Simulation summary

Task: estimate the DFT-PBEsol result for tetragonal Ru2Sr3O7 [I4/mmm] (uniaxially strained by -2.4% along [001]).
Answer: volume per atom 12.8 Å³ per atom
In the lab, unstrained Ru2Sr3O7 (I4/mmm) shows a volume of 12.96 Å³/atom (diffraction).

Task: estimate the PET-OMat-S (machine-learned potential) result for rhombohedral CrCdS2 [R3m].
Answer: formation enthalpy -0.44 eV atom⁻¹

Q: What does GW (G0W0@PBE) give for cubic perovskite CdCsF3?
A: The calculated minimum direct band gap is 7.415 eV.

Q: What does r²SCAN+rVV10 give for trigonal HfSeS [P-3m1] (-1.5% (0001) biaxial strain)?
A: The calculated energy gap is 0.34 eV.

Q: What does SevenNet-0 (machine-learned potential) give for orthorhombic Cd2SeSO8 [Amm2]?
A: The lowest optical phonon frequency at Γ (imaginary shown as negative) is 52.44 1/cm.

Task: estimate the DFT-PBEsol result for rhombohedral AlIn6P3Sb4 [R3m] (at 1 GPa).
Answer: volume change -1.821 %

Q: What does DFT-PBE give for trigonal Sn2CuSb2 [P-3m1] (at 2 GPa)?
A: The unit-cell parameter a is 3.304 Å, the c is 25.34 Å, the mass per unit volume is 7.551 g cm⁻³, the mean nearest-neighbour distance is 3.018 Å and the ⟨d_NN⟩ (Cu site, 6-fold coordination) is 2.590 Å.

Q: What does HSE06@PBE give for YAl2N3 [Cmc21] (-2% uniaxial strain along [010])?
A: The calculated minimum direct band gap is 3.813 eV.